Calculations on PtCo3SiS2 (R-3m) with LDA yield a magnetic moment of 0.23 Bohr magnetons per atom.
Calculations on Ge2Sn3 (R-3m) with r2SCAN yield a volume per atom of 30.1 Å³/atom.
With PBEsol, we obtain for Gd2GaAlO6 (Cm) a volume per atom of 13.2 Å³/atom.
Calculations on GeC7 (P-43m) (+1% biaxial strain in the (001) plane) with PBE yield a theoretical density of 4.421 g/cm3, a mean distance to the closest neighbouring atom of 1.663 Å, a min. Ge–1NN distance of 1.833 Å, a maximum first-shell Ge–neighbour separation r_max of 1.833 Å and an ε_⊥ (normal to the (001) plane) of -0.422 %.
Calculations on a 2D sheet of In2SeS (+0.5% biaxial strain in its plane) with HSE06@PBE (remark: doubtful) yield an E_vac − E_CBM of 4.31 eV.
Calculations on W4SeS7 (Cm) with PBE0@PBE yield a calculated band gap E_g of 1.98 eV.
With HSE06@PBE, we obtain for MgZnO2 (P3m1) (at 8 GPa) a calculated direct band gap of 3.789 eV. Experiment gives MgZnO2 (alloy, P63mc) a band gap of 4.5 eV (film).
Calculations on CsO3Cl (Pnma) (+3.6% biaxial strain in the (001) plane) with HSE06@PBE yield a calculated band gap E_g of 7.30 eV.
Calculations on GeSi2O6 (C2) (+3% shear strain between [010] and [100]) with rigid-ion Morse (force field) yield a strain energy per atom of 1.369 meV/atom and a shear stress τ of 1.064 GPa.
With WC, we obtain for InB2N3 (P3m1) (remark: doubtful: it includes the strain energy of another functional's geometry) a formation energy of -0.05 eV/atom.
Calculations on Co2Al5 (P63/mmc) (+1.6% biaxial strain in the (0001) plane) with PBEsol yield a volume per atom of 13.8 Å³/atom. Experimentally, unstrained Co2Al5 (P63/mmc) has a volume of 13.67 Å³/atom (diffraction).
Calculations on In2PBi (R3m) (-0.8% uniaxial strain along [11-20]) with vdW-DF yield a volume per atom of 35.1 Å³/atom.
Calculations on MgPbBi2 (P4/mmm) with PBEsol yield an a-axis lattice constant of 4.023 Å, a lattice parameter c of 6.969 Å, a theoretical density of 9.560 g/cm3, a mean distance to the closest neighbouring atom of 3.266 Å, a min. Pb–1NN distance of 3.414 Å and a maximum first-shell Pb–neighbour separation r_max of 3.484 Å.
With PBE, we obtain for MnZnOS (P3m1) (-1.5% uniaxial strain along [0001]) a largest local spin magnetic moment μ_spin of 4.422 μB, a strain energy per atom of 1.268 meV/atom and a uniaxial stress (tension positive) of -1.530 GPa.
Calculations on PdNiSi2 (Pm) with MACE-MPA-0 (machine-learned potential) (remark: without LO-TO splitting) yield a highest phonon wavenumber at q = 0 (without LO–TO splitting) of 366 cm^-1.
With PBE+D3(BJ), we obtain for potassium triiodide (KI3) (I4/mmm) an a-axis lattice constant of 4.663 Å, a lattice parameter c of 14.56 Å, a theoretical density of 4.405 g/cm3 and a mean distance to the closest neighbouring atom of 3.297 Å.
With PBEsol, we obtain for Ce2Ru3Pt3B4 (P6/mmm) (+0.75% uniaxial strain along [0001]) (remark: doubtful) a magnetic moment of 0.05 Bohr magnetons per atom.
Calculations on half-Heusler ScAuSn (+1.5% uniaxial strain along [001]) with PBE yield a strain energy per atom of 1.343 meV/atom and a uniaxial stress (tension positive) of 1.238 GPa.
With LDA, we obtain for TaNb3As2P2 (Cm) (+0.75% biaxial strain in the (010) plane) a calculated band gap E_g of 0.00 eV.
Calculations on Sr3AsBi (Pm-3m) with CHGNet 0.3.0 (machine-learned potential) yield a bulk modulus K of 27 GPa.
With PBE, we obtain for titanium dioxide (TiO2) (P6422) (-2% biaxial strain in the (0001) plane) a calculated direct band gap of 3.580 eV. In the lab, unstrained TiO2 (anatase, I41/amd) shows a smallest direct gap of 3.5 eV.
Calculations on Pb2CGe (P-4m2) with r2SCAN yield a formation energy of 0.96 eV/atom.
With PBEsol, we obtain for HfZr4N5 (I4/m) (-1% uniaxial strain along [001]) a volume per atom of 11.6 Å³/atom.
With LAK, we obtain for Hg3Al2S6 (R3) (remark: doubtful: it includes the strain energy of another functional's geometry) a formation energy of -0.59 eV/atom.
Calculations on Ga2AlP3 (Imm2) with GFN1-xTB (tight binding) yield a volume per atom of 22.1 Å³/atom.
With PET-MAD-S 1.6 (machine-learned potential), we obtain for PtSn4 (Ccce) (-2.4% biaxial strain in the (001) plane) a strain energy per atom of 10.14 meV/atom and an average in-plane normal stress (+ tensile, − compressive) of -2.978 GPa.
With CHGNet 0.3.0+D3(BJ) (machine-learned potential), we obtain for potassium chloride (KCl) a volume per atom of 30.8 Å³/atom. Experimentally, it has a volume of 31.08 Å³/atom (298 K, diffraction).
With SevenNet-l3i5 (machine-learned potential), we obtain for Sr2CaF6 (Immm) (at 10 GPa) a volume per atom of 14.2 Å³/atom.
Calculations on a 2D sheet of PtSn2S6 with PBE yield a formation energy of -0.41 eV/atom.
Calculations on VReTe4 (P-6m2) (at 0.5 GPa) with LDA yield a near-Fermi-level density of states (DOS, window half-width ≈ 0.2 eV) of 0.729 states/eV per atom, a spin polarization around the Fermi energy of -29.26 % and a largest local spin magnetic moment μ_spin of 0.674 μB.
With PBE+D3(BJ), we obtain for Al4Se3S (P3m1) a stiffness matrix element C13 of 9.66 GPa, a stiffness matrix element C33 of 37.40 GPa and a stiffness matrix element C44 of 8.57 GPa.
With rev-vdW-DF2, we obtain for a 2D sheet of SnGeS2 (on the lattice of SnGeSe2) an E_vac − E_CBM of 3.91 eV.